DFT results

Task: estimate the r2SCAN+rVV10 result for HgMgSi₂P₄ (I-4).
Answer: formation energy per atom -0.3 eV/atom

Q: What does r2SCAN+U give for 4H-BaMnO3 (P63/mmc)?
A: The formation energy per atom is -2.5 eV/atom.

Task: estimate the r2SCAN result for CaCu5 (P6/mmm).
Answer: formation energy per atom -0.1 eV/atom

Q: What does r2SCAN+rVV10 give for hexagonal BaTiS3 (P63/mmc)?
A: The formation energy per atom is -2.0 eV/atom.

Q: What does r2SCAN+U give for B-phase vanadium(IV) oxide?
A: The formation energy per atom is -2.5 eV/atom.
As measured, V2O4 (lenoblite) has a formation enthalpy of -1435 kJ/mol (298 K).

Q: What does r2SCAN+rVV10 give for NaLa(SO4)2 (P-1)?
A: The formation energy per atom is -2.3 eV/atom.

Task: estimate the r2SCAN result for Ni₅YB₂ (Immm).
Answer: formation energy per atom -0.4 eV/atom

Task: estimate the r2SCAN result for α-Ga2O3 (R-3c).
Answer: formation energy per atom -2.1 eV/atom
In experiments on Ga2O3 (C2/m), the formation enthalpy is -1083.5 kJ/mol (298 K).

Task: estimate the r2SCAN result for Sn₂ZnBeSb₄ (I-4).
Answer: formation energy per atom -0.1 eV/atom

Task: estimate the r2SCAN+rVV10 result for Li2MgF4 (Pbam).
Answer: formation energy per atom -3.5 eV/atom

Q: What does vdW-DF-cx give for NaKSe (Pnma)?
A: The formation energy per atom is -1.1 eV/atom.

Task: estimate the r2SCAN+rVV10 result for Ce₂Cs₂Se₅ (Cmce).
Answer: formation energy per atom -1.8 eV/atom

Task: estimate the HSE06 result for Ge₃P₄ (P-43m).
Answer: formation energy per atom 0.0 eV/atom

Task: estimate the r2SCAN result for Fe₄ErB (P6/mmm).
Answer: formation energy per atom -0.2 eV/atom

Q: What does HSE06+D3 give for Cr₂BiAgO₈ (I-4)?
A: The formation energy per atom is -1.2 eV/atom.

Q: What does r2SCAN+rVV10 give for SmPrS₃ (R-3)?
A: The formation energy per atom is -2.3 eV/atom.

Task: estimate the r2SCAN result for NiZnF₆ (R-3).
Answer: formation energy per atom -2.1 eV/atom

Task: estimate the r2SCAN result for CrNi9Al2 (P4/mmm).
Answer: formation energy per atom -0.3 eV/atom

Task: estimate the r2SCAN result for Be₁₅Cu₈Ta₆ (Fm-3m).
Answer: formation energy per atom -0.2 eV/atom

Q: What does PBE0 give for chromic fluoride (R-3c)?
A: The formation energy per atom is -3.1 eV/atom.
In experiments on it, the formation enthalpy is -1159 kJ/mol (298 K).

Task: estimate the r2SCAN result for TaTiCrO₆ (P4₂nm).
Answer: formation energy per atom -3.0 eV/atom

Q: What does HSEsol give for chalcopyrite silver indium disulfide (I-42d)?
A: The formation energy per atom is -0.6 eV/atom.

Q: What does HSEsol give for iron difluoride (P4₂/mnm)?
A: The formation energy per atom is -2.6 eV/atom.
When it is measured, the formation enthalpy is -715 kJ/mol (powder, 298.15 K, solid-electrolyte EMF at 897-1098 K).

Task: estimate the r2SCAN+rVV10 result for CoTa₈ (I4/mmm).
Answer: formation energy per atom 0.0 eV/atom